Calculated properties

Compound  Space group  System  Functional  Result  expt.
MgTe  R3m  at 0.5 GPa  DFT-PBEsol  volume 33.0 A^3/atom  MgTe (P63mc) at ambient pressure: volume = 33.00 Å³/atom (diffraction)
YSc2InN4  Pmmm  +2.25% biaxial strain in the (010) plane  sX-LDA  calculated Eg 1.46 eV  -